First-principles data

Experiment gives BiSCl (Pnma) a = 7.7, b = 4, c = 9.87 Å (diffraction, on the paper's own axes). PBE+D3(BJ) gives demicheleite-(Cl) (bismuth thiochloride) (#62) an a-axis length of 7.774 angstrom, a lattice parameter b of 3.987 angstrom and a c-axis length of 9.776 angstrom.